SiO2 (space group Fd-3m), +2.4% uniaxial strain along [001], other dimensions held | B3LYP | calculated direct band gap 7.226 eV; vs measured: unstrained SiO2 (P42/mnm): optical gap 8.75 eV (single crystal, 290 K, optical absorption threshold)
BAlN₂ (space group No. 115) | DFT (LDA) | calculated direct band gap 2.981 eV
barium zinc nitride (Ba₂ZnN₂) (space group No. 139), (100) plane strained biaxially by -3%, remaining dimensions unchanged | PBE0@PBE | calculated direct band gap 1.539 eV
cadmium zinc sulfide (CdZnS₂) (space group No. 160), ε_biax = -3% in the (0001) plane | AM05 | calculated direct band gap 1.296 eV